{"formula": "TiNbC₂", "sg": "P4/mmm, No. 123", "xc": "r²SCAN", "atomic volume [A^3/atom]": 10.7}
{"formula": "CuInTe₂", "sg": "R3m, No. 160", "xc": "GGA-PBEsol", "atomic volume [A^3/atom]": 29.3, "experiment": "CuInTe2 (I-42d): volume = 29.33 Å³/atom (diffraction)"}
{"formula": "SrAl2TiO6", "sg": "I-42m", "xc": "MACE-MPA-0+D3(BJ) (machine-learned potential)", "atomic volume [A^3/atom]": 10.0}
{"formula": "Sr2ZrHfO6", "sg": "P4/mmm", "xc": "MACE-MPA-0 (machine-learned potential)", "atomic volume [A^3/atom]": 14.5}
{"formula": "ordered In₀.₇₅Ga₀.₂₅N", "sg": "R3m, No. 160", "xc": "MACE-MPA-0 (machine-learned potential)", "atomic volume [A^3/atom]": 15.1}
{"formula": "MoCo2", "sg": "P63/mmc", "xc": "PET-OMat-S (machine-learned potential)", "atomic volume [A^3/atom]": 12.0}
{"formula": "ZrVMn", "sg": "Imma, No. 74", "xc": "SevenNet-0 (machine-learned potential)", "atomic volume [A^3/atom]": 15.5}
{"formula": "orthorhombic PdGe", "xc": "r²SCAN", "atomic volume [A^3/atom]": 16.1, "experiment": "volume = 15.75 Å³/atom (diffraction)"}
{"formula": "MoReS₃Te", "sg": "P3m1, No. 156", "case": "-1% biaxial strain parallel to (0001)", "xc": "PBE+D3(BJ)", "atomic volume [A^3/atom]": 18.2}
{"formula": "Sr₂CrGeO₆", "sg": "Fm3̄m, No. 225", "xc": "r²SCAN", "atomic volume [A^3/atom]": 11.2}
{"formula": "CoNiAl₄", "sg": "R3̄m, No. 166", "xc": "PET-OMat-S (machine-learned potential)", "atomic volume [A^3/atom]": 15.2}
{"formula": "B2 AlPd", "case": "+1.6% uniaxial strain parallel to [110]", "xc": "PET-OMAD-S (machine-learned potential)", "atomic volume [A^3/atom]": 14.2}
{"formula": "Sr₂NiCoO₆", "sg": "P4/mmm, No. 123", "case": "-1.2% biaxial strain parallel to (100)", "xc": "GGA-PBEsol", "atomic volume [A^3/atom]": 10.7}
{"formula": "ordered Hf₀.₅Zr₀.₅O₂", "sg": "P4̄m2, No. 115", "case": "-1% uniaxial strain parallel to [001]", "xc": "GGA-PBEsol", "atomic volume [A^3/atom]": 10.9}
{"formula": "alpha-Pb₃V₂O₈", "xc": "GGA-PBEsol", "atomic volume [A^3/atom]": 14.9, "experiment": "Pb3V2O8 (R-3m): volume = 16.27 Å³/atom (diffraction)"}
{"formula": "CdHgZnTe₃", "sg": "Cm, No. 8", "xc": "r²SCAN", "atomic volume [A^3/atom]": 32.9}
{"formula": "Cs₂CuF₆", "sg": "Fm3̄m, No. 225", "xc": "vdW-DF-cx", "atomic volume [A^3/atom]": 18.2, "experiment": "volume = 19.41 Å³/atom (diffraction)"}
{"formula": "TaNbC", "sg": "P3m1, No. 156", "case": "P3m1 site ordering, fraction of unlike pairs = 17%", "xc": "r²SCAN", "atomic volume [A^3/atom]": 14.0}
{"formula": "IrNiCuAl", "sg": "P4mm", "xc": "GGA-PBEsol", "atomic volume [A^3/atom]": 12.2}
{"formula": "In₂GaAlO₆", "sg": "P6̄m2, No. 187", "case": "3 GPa", "xc": "SevenNet-l3i5 (machine-learned potential)", "atomic volume [A^3/atom]": 11.4}
{"formula": "ordered SnS₀.₂Te₀.₈", "sg": "I4/mmm, No. 139", "case": "1.5 GPa", "xc": "GGA-PBE", "atomic volume [A^3/atom]": 30.4}
{"formula": "Y2GeSiO7", "sg": "Cm", "case": "-0.75% biaxial strain in the (010) plane", "xc": "GGA-PBE", "atomic volume [A^3/atom]": 13.8}
{"formula": "Ta₂NbN₃", "sg": "P6̄m2, No. 187", "xc": "GGA-PBE", "atomic volume [A^3/atom]": 10.9}
{"formula": "MnPS3", "sg": "C2/m", "case": "+0.8% biaxial strain in the (001) plane", "xc": "optB88-vdW", "atomic volume [A^3/atom]": 20.7}